Simulation summary

strontium aluminum tantalate (P4/mmm, tetragonal) / DFT-PBEsol / atomic volume 12 Å³ per atom
In9Al2GaTe3Se9 (P31m, trigonal) / PET-OMAD-S+D3(BJ) (machine-learned potential) / atomic volume 28 Å³ per atom
δ-gallium(II) selenide / PET-OMAD-S+D3(BJ) (machine-learned potential) / atomic volume 23 Å³ per atom; vs expt.: volume = 24.41 Å³/atom (diffraction)
CdSn3O4 (Amm2, orthorhombic) / DFT (LDA) / atomic volume 16 Å³ per atom
C54 TiGe2 (Fddd) / rev-vdW-DF2 / atomic volume 17 Å³ per atom; vs expt.: volume = 15.97 Å³/atom (diffraction)
MgInGaSnN4 (Pm) / MACE-MPA-0 (machine-learned potential) / atomic volume 14 Å³ per atom
Hf2P2S (P-3m1, trigonal) / PET-OMat-S (machine-learned potential) / atomic volume 19 Å³ per atom
Hf3VN4 (C2/m, monoclinic) / DFT (r2SCAN) / atomic volume 11 Å³ per atom
Co4AlSiO8 (F-43m) / MACE-MPA-0 (machine-learned potential) / atomic volume 10 Å³ per atom
silicon dioxide (Pna2_1, orthorhombic) / DFT-PBEsol / atomic volume 15 Å³ per atom; vs expt.: SiO2 (P3121): volume = 12.62 Å³/atom (diffraction)
6H-CdI2 (P-3m1) / PBE+D3(BJ) / atomic volume 35 Å³ per atom; vs expt.: CdI2 (P3m1): volume = 35.48 Å³/atom (diffraction)
BaHfTe3 (Pnma, orthorhombic) / DFT-PBEsol / atomic volume 33 Å³ per atom
Pt3S2Se4 (C2/m, monoclinic) / DFT-PBEsol / atomic volume 19 Å³ per atom
ordered ScAl0.5Ga1.5As3 (P31m, trigonal) / DFT-PBEsol / atomic volume 25 Å³ per atom
wurtzite magnesium telluride (P6_3mc, hexagonal) / PET-OMAD-S+D3(BJ) (machine-learned potential) / atomic volume 32 Å³ per atom; vs expt.: volume = 33.00 Å³/atom (diffraction)
4H-elemental silver / DFT-PBE / atomic volume 18 Å³ per atom; vs expt.: volume = 18.04 Å³/atom (diffraction)
ordered Sn0.375Si0.125Ge0.5 (P-43m, cubic) / PET-OMAD-S (machine-learned potential) / atomic volume 27 Å³ per atom
germanium / DFT-PBE / atomic volume 24 Å³ per atom; vs expt.: volume = 22.64 Å³/atom (298 K, diffraction)
strontium gallium tantalate (I4/m, tetragonal) / DFT-PBEsol / atomic volume 12 Å³ per atom; vs expt.: volume = 12.27 Å³/atom (298 K, diffraction)
4H-SnS2 (P63mc) / PET-MAD-S 1.6+D3(BJ) (machine-learned potential) / atomic volume 23 Å³ per atom
ordered Hf0.25Zr0.75Si (Pm, monoclinic) / DFT (LDA) / atomic volume 17 Å³ per atom
SnGe2S4O2 (P1, triclinic) / MACE-MPA-0+D3(BJ) (machine-learned potential) / atomic volume 21 Å³ per atom
Mn2BiAs (P-6m2, hexagonal) / MACE-MPA-0 (machine-learned potential) / atomic volume 20 Å³ per atom
Cd (Fm-3m) / DFT (r2SCAN) / atomic volume 22 Å³ per atom; vs expt.: Cd (P63/mmc): volume = 21.59 Å³/atom (diffraction)